Simulation summary

RuCo3 in #187, pressure: 20 GPa | PET-OMat-S (machine-learned potential) | volume per atom: 10.5 Å3/atom
Mg2Zn5O7 in #160 | GGA-PBEsol | volume per atom: 11.8 Å3/atom
Ga4Te2SeS in #156, ordered P3m1 structure with 12% unlike-atom pairs | PBE+D3(BJ) | volume per atom: 26.3 Å3/atom
tetragonal rutile stannic oxide, -1% biaxial strain parallel to (110) | r²SCAN | volume per atom: 11.9 Å3/atom [expt.: unstrained SnO2 (P42/mnm): volume = 11.91 Å³/atom (diffraction)]